{"compound": "β-Lu₂Si₂O₇(110) slab", "system": "5.3 Å film", "method": "AM05", "calculated band gap [eV]": 3.68, "measured": "bulk Lu2Si2O7 (C2/m): optical gap = 7.15 eV (10 K, exciton peak in synchrotron VUV luminescence excitation)"}